crystal & space group & case & lab value & functional & remark & result \\
\hline
SrGeF2I2 & R-3m & - & - & rev-vdW-DF2 & - & V/N 26.4 Å^3/atom \\
ordered Ga0.5Al0.5N & Pmn21 & - & - & GGA-PBE & - & calculated minimum direct energy gap 2.580 eV \\
TaBGe2 & P3m1 & - & - & GGA-PBEsol & without LO-TO splitting & highest phonon wavenumber at q = 0 (without LO–TO splitting) 555 cm^-1 \\
AgHP2O6 & R32 & - & - & GGA-PBEsol & - & V/N 8.0 Å^3/atom \\
ordered Ge0.5Si0.5O2 & Cc & biaxial ε∥ = -0.8%, (001) plane & - & GGA-PBE & - & strain energy 0.590 meV/atom; direction-averaged in-plane stress σip (positive for tension) -0.553 GPa \\
B4PAs2Sb & R3m & - & - & PET-MAD-S 1.6 (machine-learned potential) & - & formation energy per atom -0.02 eV per atom \\
ordered W0.5Mo0.5S0.75Se1.25 & P3m1 & at 6 GPa & - & PBE+D3(BJ) & - & length of lattice vector a 3.174 Å; lattice parameter c 23.86 Å; ρ_calc 8.383 g/cm³; ⟨dNN⟩ 2.448 Å; shortest W–X distance (X in the first shell) 2.395 Å; maximum first-shell bond length around tungsten 2.515 Å \\
Bi-I & - & - & volume = 35.38 Å³/atom (diffraction) & BLYP & doubtful: it relaxed to a cell whose proportions differ from the given one's by over 8% & V/N 41.8 Å^3/atom \\
Ni12PtFeMn2 & Pmmm & - & - & MACE-MPA-0 (machine-learned potential) & - & lowest zone-centre optic mode frequency (negative when imaginary) 111.4 cm^-1 \\
ordered PbZr0.5Hf0.5O3 & Fm-3m & - & - & GGA-PBEsol & - & V/N 14.1 Å^3/atom \\
Li2AuGa & F-43m & at 5 GPa & Li2AuGa (F-43m) at ambient pressure: a = 6.188 Å & r²SCAN & - & length of lattice vector a 6.046 Å; ρ_calc 8.434 g/cm³; ⟨dNN⟩ 2.618 Å \\
WHfN2 & P-6m2 & biaxial ε∥ = -1.2%, (0001) plane & - & GGA-PBE & - & length of lattice vector a 2.930 Å; lattice parameter c 5.812 Å; ρ_calc 15.00 g/cm³; ⟨dNN⟩ 2.186 Å; shortest W–X distance (X in the first shell) 2.140 Å; maximum first-shell bond length around tungsten 2.140 Å \\
FeLiS2 & C2/m & biaxial ε∥ = +3%, (001) plane & - & GGA-PBEsol & - & maximum first-shell bond length around sulfur 2.573 Å; out-of-plane strain normal to (001) -2.253 % \\
In3Sc2YN6 & Cm & - & - & PET-OMat-S+D3(BJ) (machine-learned potential) & - & formation energy per atom -0.93 eV per atom \\
AlCoO3 & R-3 & at 9 GPa & - & GGA-PBEsol & doubtful & relative permittivity εr (electronic contribution, averaged over directions) 7.744; zero-frequency electronic refractive index (directional average) 2.783 \\
TiSi2O6 & C2 & biaxial ε∥ = +1%, (100) plane & - & PET-OMAD-S (machine-learned potential) & - & V/N 15.2 Å^3/atom \\
MgNi4Ge & P-6m2 & - & - & GGA-PBE & doubtful: it includes the strain energy of another functional's geometry & formation energy per atom -0.14 eV per atom \\
ordered In0.4Al0.6As & C2 & (001)-plane biaxial strain: +2%, cell clamped out of plane & - & HSE06@PBE & - & calculated energy gap 1.12 eV \\
ScSbSeTe2 & R3m & - & - & LDA & - & average DOS within approximately ±0.2 eV of the Fermi level 0.021 states/eV per atom; Hill-averaged shear modulus GH 29.09 GPa; isotropic Young's modulus in the Voigt–Reuss–Hill (VRH) scheme 72.03 GPa; c11 90.37 GPa; c12 25.21 GPa; c13 28.18 GPa \\
GeSn4S2Te3 & I4mm & at 0.5 GPa & - & WC & - & V/N 27.7 Å^3/atom \\
ZrVC2 & P4/mmm & fixed HfZrC2 cell & - & GGA-PBEsol & - & magnetic moment per atom 0.00 μ_B/atom \\
NiSi & Pmmn & (001)-plane biaxial strain: +1.5%, cell clamped out of plane & - & PET-OMat-S (machine-learned potential) & - & lowest zone-centre optic mode frequency (negative when imaginary) 173.0 cm^-1 \\
BaCaNb2O6 & Fm-3m & - & - & r²SCAN & - & calculated energy gap 0.00 eV \\
SnTiHf2S8 & - & atomically thin sheet, biaxially strained in plane by +3.2% & - & GGA-PBEsol & - & calculated energy gap 0.70 eV \\
Sm4Co2Cd3P6 & Cmcm & - & - & GGA-PBE & - & length of lattice vector a 4.000 Å; unit cell dimension b 20.30 Å; lattice parameter c 15.16 Å \\
SrCd2Ag & P4/mmm & - & - & GGA-PBEsol & - & V/N 23.9 Å^3/atom \\
NiFeF4 & Cmmm & - & - & r²SCAN & - & calculated energy gap 0.34 eV \\
WNbTe4 & P-6m2 & - & - & rev-vdW-DF2 & - & formation energy per atom -0.21 eV per atom \\
ordered In0.5Al0.5N & P3m1 & [0001] axis strained uniaxially by +3% & - & LDA & - & CBM effective mass 0.12 m_e \\
Zr5C2N3 & R-3m & - & - & PET-MAD-S 1.6 (machine-learned potential) & - & formation energy per atom -1.67 eV per atom \\
PdRuGe & P4/nmm & - & - & SevenNet-0 (machine-learned potential) & - & V/N 15.3 Å^3/atom \\
Zr2MgN3Cl & P4/mmm & - & - & RPBE & doubtful & average DOS within approximately ±0.2 eV of the Fermi level 0.120 states/eV per atom \\